Compound, Symmetry, Case, experiment, Method, Volume [A^3/atom]
Cr3Fe2Ni2, Imm2, at 15 GPa, -, PET-OMat-S (machine-learned potential), 10
Pt5NiGe3, Amm2, -, -, PBEsol, 15
Y2Pt6Al, C2/m, +1.5% biaxial strain in the (001) plane, -, PET-OMat-S (machine-learned potential), 19
Si5CSn4, R3m, +0.5% biaxial strain in the (11-20) plane, -, GFN1-xTB (tight binding), 23
C2As2F12N2Te4, P21/c, -, -, HSE06+D3(BJ), 18
CAl4Cl6O, R3m, -, -, LDA, 23
PtPd2NiGe4, Pm, +4.5% uniaxial strain along [001], -, PET-OMat-S (machine-learned potential), 16
YRu3AlSn, P63/mmc, -, -, r2SCAN, 18
K2ZrTiO6, Cm, -, -, PET-OMAD-S (machine-learned potential), 13
C18H12N4, P-1, at 0.5 GPa, "C18H12N4 (P-1) at ambient pressure: volume = 11.19 Å³/atom (295 K, diffraction)", r²SCAN+rVV10, 10
V3IrRh, Cmcm, -, -, PET-OMat-S (machine-learned potential), 14
Cu6Ga, R-3m, -, -, r2SCAN, 12